| crystal | symmetry | system | measured | method | theoretical bandgap [eV] |
|---|---|---|---|---|---|
| triclinic Al31MnO47F | P1 | - | - | HSE06 | 4.66 |
| tetragonal BeCu2SiTe4 | I-4 | - | - | r2SCAN+rVV10 | 0.82 |
| monoclinic Mg8IO31S7F | Cm | - | - | r2SCAN0 | 8.07 |
| monoclinic ordered Rb0.25Na0.25Li1.5Si2O5 | C2/m | - | - | HSE06 | 6.05 |
| orthorhombic LiNaTe | Pnma | - | - | HSE06 | 3.23 |
| triclinic RhPb15S32 | P1 | - | - | HSE06 | 0.17 |
| monoclinic PbGe7O16 | C2 | spin-restricted | - | HSE06 | 4.15 |
| cubic Ta2O5 | Pm-3m | - | Ta2O5 (phase not stated): band gap 4.2 eV (300 K) | HSE06 | 3.81 |
| Ruddlesden-Popper ZrSr2O4 | - | - | - | r2SCAN0 | 5.95 |
| wolframite-type MoNiO4 | - | - | band gap 1.7 eV (polycrystal, 295 K, optical reflectance edge) | r2SCAN+U+rVV10 | 2.43 |
| Li3I2Br | Cmc21 | - | - | HSEsol | 5.37 |
| SnTe | I4/m | - | SnTe (rock salt, Fm-3m): band gap 0.18 eV | HSE06 | 0.85 |
| monoclinic Ba24LiSb6I29 | Cm | - | - | r²SCAN | 0.60 |
| herzenbergite (SnS) | - | start: r²SCAN | band gap 1.09 eV (orthorhombic (GeS-type, Pnma), single crystal, 300 K, optical absorption) | GW (G₀W₀@r2SCAN) | 1.38 |
| tetragonal Ga2BAs3 | P4_2/mnm | - | - | HSE06 | 1.08 |
| rhombohedral TiTl2F6 | R-3m | - | - | HSE06 | 5.77 |
| monoclinic Pd2NiTe2 | C2 | - | - | r²SCAN | 0.00 |
| monoclinic AlCs3O3 | C2/m | - | - | GW (G₀W₀@r2SCAN) | 5.10 |
| triclinic Sn13AcLaBa13O42 | P1 | - | - | B3LYP | 3.08 |
| cubic Rh2CdSe4 | Fd-3m | - | - | HSE06 | 1.30 |
| orthorhombic VTaK2N4 | Pbca | - | - | r²SCAN | 1.59 |
| orthorhombic SiO2 | Ibam | - | SiO2 (phase not stated): band gap 9.0 eV (indirect) | r²SCAN | 6.44 |
| triclinic Bi11TlO6F24 | P1 | - | - | HSE06 | 4.03 |
| monoclinic B9C2N9 | Cm | - | - | HSE06 | 2.69 |
| rhombohedral In7ScO12 | R-3 | start: r²SCAN | - | GW (G₀W₀@r2SCAN) | 3.37 |
| orthorhombic TaRhO4 | Pna2_1 | - | - | HSE06 | 2.91 |
| monoclinic ordered AgAu2Ga1.5Al1.5O6 | C2/m | spin-restricted | - | HSE06 | 1.92 |
| cubic PdK8I6 | Fm-3m | - | - | r2SCAN+rVV10 | 1.35 |
| orthorhombic AlScBeO4 | Pnma | - | - | DD-RSH-CAM | 8.86 |
| trigonal ordered Ge0.75Si0.25O2 | P3_221 | - | - | HSE06 | 5.85 |
| CoSc9Ga2Ta3Nb9O48 | P1 | - | - | HSE06 | 3.20 |
| monoclinic ZnLi2GeSe2S2 | Pc | - | - | r2SCAN+rVV10 | 2.65 |